Computed values

Formula  Space group  Case  Functional  Remark  Result  observed
TiPd<sub>2</sub>In intermetallic  P4/mmm  -  MACE-MPA-0 (machine-learned potential)  -  mean atomic volume 17.2 Å3/atom  -
V<sub>2</sub>FePt<sub>5</sub> intermetallic  P-4m2  -  MACE-MPA-0 (machine-learned potential)  without LO-TO splitting  highest phonon wavenumber at q = 0 (without LO–TO splitting) 188 cm-1  -
Sr<sub>2</sub>Mo<sub>2</sub>CP<sub>2</sub>  C2/m  -  MACE-MPA-0 (machine-learned potential)  -  bulk elastic modulus 79 GPa  -
indium monosulfide  Fm-3m  at 1.5 GPa  SCAN  -  density of electronic states g(E) within roughly 0.2 eV on either side of the Fermi level 0.457 states/eV per atom; mean carrier speed at the Fermi energy 8.165 10⁵ m/s; relative enthalpy ΔH vs. the I4/mmm polymorph 136.2 meV atom⁻¹  -
Cu<sub>2</sub>SiSe<sub>3</sub>  P2<sub>1</sub>/c  -1.5% biaxial strain in the (001) plane  HSE  -  calculated direct gap E<sub>g</sub>,dir 1.965 eV  -
Sn<sub>4</sub>Zn<sub>2</sub>S<sub>3</sub>Se<sub>3</sub>  C2/m  -  SevenNet-l3i5 (machine-learned potential)  -  frequency of the lowest Γ-point optical mode (negative values denote imaginary frequencies) -51.33 cm-1  -
WZ indium(III) phosphide  -  +0.75% shear strain between [0001] and [1-100]  vdW-DF-cx  -  reciprocal of the direction-averaged inverse hole effective mass 0.128 m_0; energy relative to the unstrained structure 0.111 meV atom⁻¹; τ<sub>shear</sub> 0.180 GPa  InP (P63mc): hole mass 0.25 m_e (nanostructure, in the basal plane, magneto-photoluminescence up to 29 T)
GeTeF6  R-3  at 5 GPa  CHGNet 0.3.0 (machine-learned potential)  -  mean atomic volume 13.8 Å3/atom  -
MgLa<sub>2</sub> intermetallic  I4/mmm  at 1.5 GPa  GGA-PBEsol  -  density of electronic states g(E) within roughly 0.2 eV on either side of the Fermi level 1.133 states/eV per atom; mean carrier speed at the Fermi energy 3.586 10⁵ m/s  -
TiFe<sub>2</sub>Al intermetallic  P4/mmm  -0.75% biaxial strain in the (100) plane  GGA-PBEsol  without LO-TO splitting  highest phonon wavenumber at q = 0 (without LO–TO splitting) 377 cm-1  -
W2Re2S5Te3  P3m1  -2% biaxial strain in the (0001) plane  rev-vdW-DF2  -  density of electronic states g(E) within roughly 0.4 eV on either side of the Fermi level 0.322 states/eV per atom; energy relative to the unstrained structure 11.46 meV atom⁻¹; average in-plane normal stress (+ tensile, − compressive) -4.828 GPa  -
A-type neodymia  -  -  r²SCAN  doubtful: the cell isn't fully relaxed  maximum local spin moment 2.703 μ_B  ordered moment 1.87 μB (for Nd, give or take 0.1, at 0.28 K, by neutron diffraction, on a polycrystal)
Sr3Ca3Zn2  Pmmm  -  WC  doubtful: it includes the strain energy of another functional's geometry  ΔH<sub>f</sub> -0.01 eV per atom  -
Ti3Pd4  I4/mmm  -  r²SCAN  doubtful: the cell is unstable against strain in DFT  bulk elastic modulus 162 GPa  -
Ba2Mg4PdPt  Pm  -  HSEsol  -  calculated bandgap 0.00 eV  -
dimanganese boride  I4/mcm  at 4 GPa  r²SCAN  -  volume strain ε<sub>V</sub> -1.123 %  -
tetragonal CrTeO₆  P4/mmm, no. 123  -  CHGNet 0.3.0 (machine-learned potential)  -  G<sub>Hill</sub> 81.54 GPa; isotropic Young's modulus in the Voigt–Reuss–Hill (VRH) scheme 203.4 GPa; elastic modulus C<sub>11</sub> 401.5 GPa; elastic modulus C<sub>12</sub> 8.78 GPa; elastic modulus C<sub>13</sub> -14.94 GPa; elastic modulus C<sub>33</sub> 447.3 GPa  -
potassium samarium sulfide KSmS<sub>2</sub>  R-3m  -  MACE-MPA-0 (machine-learned potential)  -  G<sub>Hill</sub> 24.46 GPa; isotropic Young's modulus in the Voigt–Reuss–Hill (VRH) scheme 60.26 GPa; elastic modulus C<sub>11</sub> 83.32 GPa; elastic modulus C<sub>12</sub> 22.33 GPa; elastic modulus C<sub>13</sub> 19.55 GPa; elastic modulus C<sub>33</sub> 54.51 GPa  -
boron nitride  F-43m  -  GGA-PBEsol  -  mean atomic volume 5.9 Å3/atom  volume 5.91 Å³/atom (diffraction)
C<sub>12</sub>H<sub>10</sub>Cl<sub>2</sub>ZnN<sub>2</sub>O<sub>4</sub>  P-1  -  HSE06+D3  -  mean atomic volume 10.5 Å3/atom  -
SnGe<sub>2</sub>C<sub>4</sub>Si  Ama2  -  PET-OMAD-S (machine-learned potential)  -  energy relative to the I-4 ordering 24.12 meV atom⁻¹  -
cesium nickel fluoride Cs<sub>2</sub>NiF<sub>4</sub>  I4/mmm  -  WC  -  maximum local spin moment 1.610 μ_B  -
hafnium tantalum platinum sulfide HfTa<sub>2</sub>Pt<sub>2</sub>S<sub>10</sub>  C2/m  +4.5% biaxial strain in the (001) plane  r²SCAN+D3(BJ)  -  density of electronic states g(E) within roughly 0.4 eV on either side of the Fermi level 0.336 states/eV per atom; energy relative to the unstrained structure 20.84 meV atom⁻¹; average in-plane normal stress (+ tensile, − compressive) 3.489 GPa  -
Y<sub>4</sub>P<sub>3</sub>Bi  Pm-3m  at 2 GPa  PET-MAD-S 1.6+D3(BJ) (machine-learned potential)  -  mean atomic volume 24.2 Å3/atom  -